## HgMg3S2Te2 in P3m1
r²SCAN results
V/N: 28.3 Å3/atom

## alpha-GeTe, under 1.5 GPa pressure
mBEEF results
V/N: 25.6 Å3/atom
lab value: GeTe (Fm-3m) at ambient pressure: volume 26.81 Å³/atom (diffraction)

## Zn2Hg2Se2STe in Pm
rVV10+U results
V/N: 27.6 Å3/atom

## CuO in F-43m, +1.2% uniaxial strain along [110]
MACE-MPA-0 (machine-learned potential) results
V/N: 11.6 Å3/atom
lab value: unstrained CuO (C2/c): volume 9.85 Å³/atom (diffraction)